PW91 gives monoclinic HfO2 [P21/c] (remark: doubtful: it includes the strain energy of another functional's geometry) a formation enthalpy of -3.67 eV per atom. In experiments on HfO2 (P21/c), the formation enthalpy is -1144.7 kJ/mol (monoclinic, 298 K).

DFT (PBEsol) predicts that La4N3F3 [P2/m, No. 10] has a volume of 17.0 Å^3/atom.

PET-MAD-S 1.6 (machine-learned potential) predicts that a nanosheet of BiSb5Se9 has a formation enthalpy of -0.28 eV per atom.

DFT (PBEsol) predicts that MgCr2O4 [I41/amd] has an a-axis lattice constant of 5.927 Å and a cell length c of 8.106 Å. When it is measured, a = 5.894, c = 8.315 Å (5.7 K, synchrotron X-ray powder diffraction).

HSE06 hybrid DFT predicts that a Te substitutional in a sheet of As (1 in 32) has a largest on-site spin moment of 0.208 μB.

DFT (PBEsol) predicts that the (11-20) WC-type MoN surface (10.1 Å film) has an electronic density of states near the Fermi level (within about 0.2 eV) of 0.543 states/eV per atom.

DFT (PBEsol) predicts that the (10-10) WN surface [P6_3mc, No. 186] (7.5 Å film) has an electron work function of 4.42 eV. Measurements on WN (phase not stated) find a work function of 5 eV (capacitor top electrode material).

rev-vdW-DF2 predicts that a nanosheet of BAs [P-6m2, No. 187] (4 layers) (remark: doubtful) has an electron affinity of 4.62 eV.